rhombohedral Ga2B2N3Sb (space group R3m, #160); PBEsol; electronic density of states near the Fermi level (within about 0.2 eV): 0.131 states/eV per atom
orthorhombic Ni2Pd4Ge3 (space group Amm2, #38), -2% biaxial strain in the (001) plane; MACE-MPA-0 (machine-learned potential); volume: 14.3 Å³/atom
CaMgAl2O5 (space group Cm); r2SCAN; strong-absorption edge at α = 10 × 10⁴ cm⁻¹: 6.267 eV; power reflection coefficient at 589 nm: 7.713 %; refractive index n (λ = 589 nm): 1.769; 589 nm extinction coefficient: 0.000; refractive index n (λ = 193 nm): 2.064; 193 nm extinction coefficient: 0.174
Fe7Co2Al3 (space group Immm), Immm order with 33% unlike pairs; PBEsol; electronic density of states near the Fermi level (within about 0.4 eV): 0.824 states/eV per atom; spin polarization near the Fermi level: -16.35 %; largest on-site spin moment: 2.561 μB; energy measured from that of the Immm ordering with an unlike-pair fraction of 67%: -80.07 meV per atom
PuIr3B2 (space group P6/mmm), +0.8% biaxial strain in the (0001) plane; PBEsol; strain along the (0001) plane normal: -0.630 %
triclinic ordered PdSi2.5Ge0.5P2 (space group P1, #1); r2SCAN; volume: 17.5 Å³/atom
orthorhombic Cs2HfO3 (space group Cmce, #64); PBEsol; relative total energy (P21/c phase taken as zero): -19.71 meV per atom
HfVSn2S8 (space group P3m1), +0.5% biaxial strain in the (0001) plane; rev-vdW-DF2; magnetization M: 0.08 μ_B/atom
cubic Mo4Au3O12 (space group Im-3, #204), on the lattice of Mo4Cu3O12; HSE06; electronic density of states near the Fermi level (within about 0.4 eV): 0.211 states/eV per atom
triclinic C30H16N9 (space group P-1, #2); r2SCAN; largest on-site spin moment: 0.088 μB
tetragonal TiAg (space group P4/mmm, #123); PET-OMAD-S (machine-learned potential); volume: 16.2 Å³/atom [expt.: volume = 17.17 Å³/atom (diffraction)]
tetragonal Rh5Pt3 (space group I-4m2, #119); PBEsol+DMFT; largest persistent d-electron local moment in the paramagnet: 0.188 μB; max. instantaneous d moment: 1.324 μB; QP mass enhancement: 1.187
tetragonal ordered Al0.8Ga0.2P (space group I-4, #82), on the lattice of Al4GaAs5; PET-MAD-S 1.6 (machine-learned potential); bulk elastic modulus: 52 GPa
hexagonal NbCo2 (space group P63/mmc, #194), -3% biaxial strain in the (10-10) plane; PBEsol; magnetization M: 0.26 μ_B/atom
trigonal Hf2ZrSn2Se10 (space group P-3m1, #164), -2% biaxial strain in the (0001) plane; PET-MAD-S 1.6+D3(BJ) (machine-learned potential); volume: 25.0 Å³/atom
trigonal Al3NP2 (space group P3m1, #156), on the lattice of Ga3NP2; B3LYP; calculated energy band gap: 1.56 eV
monoclinic Zn2CrO4 (space group C2/c, #15); HSE06; largest on-site spin moment: 1.882 μB
monoclinic Co2Pt3Ni3 (space group Cm, #8); EAM (force field); bulk elastic modulus: 192 GPa
C4H10N4S2 (space group P-1), at 4 GPa; rev-vdW-DF2 (remark: doubtful); average electron effective mass: 2.05 mₑ
CoPSe (space group P21/c); PET-OMat-S (machine-learned potential); formation energy: -0.47 eV atom⁻¹
Pb3MgSe4 (space group R-3m), -1.5% uniaxial strain along [1-100]; r2SCAN; calculated direct band gap: 0.852 eV
orthorhombic KTlCdSnS4 (space group I222, #23); sX-LDA; calculated direct band gap: 3.044 eV
trigonal Sc3Y4BN8 (space group P3m1, #156); HSE06; calculated energy band gap: 0.61 eV
orthorhombic Fe2PdAl2B2 (space group Cmmm, #65), -2.4% biaxial strain in the (001) plane, other dimensions held; r2SCAN; magnetization M: 0.40 μ_B/atom
trigonal Ti8Al4CN3 (space group P-3m1, #164), -1% uniaxial strain along [1-100]; PBEsol; electronic density of states near the Fermi level (within about 0.4 eV): 0.429 states/eV per atom; energy difference ΔE with respect to the unstrained lattice: 1.142 meV per atom; applied uniaxial stress (σ > 0 for tension): -2.908 GPa
Mn3Co4Sn2 (space group P-3m1); HSE06; electronic density of states near the Fermi level (within about 0.2 eV): 0.324 states/eV per atom; spin polarization near the Fermi level: -37.43 %; largest on-site spin moment: 4.158 μB
tetragonal Mn3Pd3Pt2Ni2 (space group P4mm, #99); PET-OMat-S (machine-learned potential); bulk elastic modulus: 156 GPa
orthorhombic YCoGeSi (space group Cmcm, #63); PBEsol; electronic density of states near the Fermi level (within about 0.2 eV): 0.470 states/eV per atom
monoclinic Ba2Au6AlTl5 (space group Pm, #6); PET-MAD-S 1.6 (machine-learned potential); bulk elastic modulus: 46 GPa
hexagonal radium oxide (RaO) (space group P63mc, #186); HSE06; shear sound speed (polycrystalline): 0.997 km/s; θD from elastic constants: 110.5 K
rhombohedral MoCo3Si4 (space group R3, #146), +1% biaxial strain in the (0001) plane, other dimensions held; PBEsol; electronic density of states near the Fermi level (within about 0.2 eV): 0.768 states/eV per atom; energy difference ΔE with respect to the unstrained lattice: 3.298 meV per atom; average in-plane stress (tensile positive): 4.463 GPa
wolframite-type nickel molybdate; PBEsol (remark: doubtful: the gap is so narrow that the bands may be crossed or inverted); calculated energy band gap: 0.07 eV [expt.: band gap = 1.7 eV (polycrystal, 295 K, optical reflectance edge)]